DFT results

formula; space group; method; result; experiment
lead zirconium tin oxide (Pb2ZrSnO6); No. 8; MACE-MPA-0 (machine-learned potential); lowest zone-center optical phonon frequency (negative if imaginary) -73.60 1/cm; -
copper chromium sulfide (CuCr2S4); No. 227; PBE; "density 4.117 g/cm³; mean nearest-neighbour distance 2.302 Å; unit cell dimension a 9.846 Å; Cr-site bond length averaged over the 6 nearest neighbours 2.385 Å"; a = 9.814 Å (diffraction)